DFT results

When monoclinic AuGa₂In₄Pd₂ in #12 is calculated with r2SCAN, the energy of formation is -0.4 eV per atom. When trirutile F₆FeLiNi in #102 is calculated with PBE, the energy of formation is -2.2 eV per atom. When SrTa2O6 in Pnma is calculated with HSE06, the energy of formation is -3.1 eV per atom. When tetragonal Br₆IrK₂ is calculated with r2SCAN, the energy of formation is -1.1 eV per atom. When CsInSe2 in I4/mcm is calculated with r2SCANh, the energy of formation is -1.2 eV per atom. We ran PBE on trigonal Bi₉Ca₆Cu₂Pr₃ in #147 and found that its energy of formation is -0.7 eV per atom. When orthorhombic BaSi₂ is calculated with r2SCAN+rVV10, the energy of formation is -0.5 eV per atom. Experimentally, BaSi2 (Pnma) has a formation enthalpy of -36.6 kcal/mol (298 K). When hexagonal Cl₃KTi in #194 is calculated with r2SCAN+rVV10, the energy of formation is -2.0 eV per atom. When Cs7Fe4Te8 in Cmm2 is calculated with PBE, the energy of formation is -0.7 eV per atom. When triclinic Fe₂Li₅O₇ in #2 is calculated with r2SCAN+U, the energy of formation is -1.8 eV per atom. We ran r2SCAN+U on FeV3O6 in R3 and found that its energy of formation is -2.3 eV per atom. We ran r2SCAN on hexagonal AsNaNi in #194 and found that its energy of formation is -0.3 eV per atom. We ran r2SCAN on K2Pd3Se4 in Fddd (no spin) and found that its energy of formation is -0.8 eV per atom. When LiFeRuI6 in P312 is calculated with r2SCAN, the energy of formation is -0.5 eV per atom. When Ge5F12 in P21/c is calculated with r2SCAN+rVV10, the energy of formation is -2.3 eV per atom. We ran PBE on hexagonal CaLiN₂ in #194 and found that its energy of formation is -0.4 eV per atom. We ran r2SCAN on trigonal BaNi₂O₆Pt in #149 and found that its energy of formation is -1.4 eV per atom. When tetragonal CdCr₅S₈ in #119 is calculated with r2SCAN, the energy of formation is -1.0 eV per atom. When NaInSn in Pnma is calculated with r2SCAN, the energy of formation is -0.2 eV per atom. When rhombohedral CMn₂N₃ in #166 is calculated with r2SCAN, the energy of formation is -0.3 eV per atom. We ran r2SCAN on Ag2ZnGeS4 in Pmn21 and found that its energy of formation is -0.5 eV per atom. As measured, Ag2ZnGeS4 (phase not stated) has a formation enthalpy of -0.582 eV/atom (298.15 K, from equilibrium with GeS, GeS2 and ZnS, extrapolated from about 500 K, EMF of galvanic cells). We ran r2SCAN on rhombohedral Ba₃NbO₈V in #160 and found that its energy of formation is -3.2 eV per atom. When hexagonal BGa₂Ir₃Mn₃ in #189 is calculated with r2SCAN, the energy of formation is -0.5 eV per atom. When trigonal I₆Na₂Tc in #162 is calculated with r2SCAN+rVV10, the energy of formation is -0.8 eV per atom. When Y12Ru2Cu3Ag2 in Imm2 (no spin) is calculated with r2SCAN, the energy of formation is -0.2 eV per atom. When tetragonal Br₅KLi₄ in #82 is calculated with r2SCAN, the energy of formation is -1.8 eV per atom. When tetragonal BeLi₂S₄Ti in #82 is calculated with r2SCAN, the energy of formation is -1.4 eV per atom. We ran PBE on hexagonal SSc in #194 and found that its energy of formation is -1.8 eV per atom. In experiments on SSc (Fm-3m), the formation enthalpy is -413 kJ/mol (powder, 298 K, mass-loss Knudsen effusion). We ran r2SCAN on cubic AcO₃Ti in #221 and found that its energy of formation is -3.5 eV per atom. When monoclinic CsNp₂O₇ in #4 is calculated with r2SCAN, the energy of formation is -2.7 eV per atom. When rhombohedral HfLuN₂ in #166 is calculated with r2SCAN, the energy of formation is -2.0 eV per atom. When orthorhombic CCoTa in #62 is calculated with r2SCAN, the energy of formation is -0.2 eV per atom.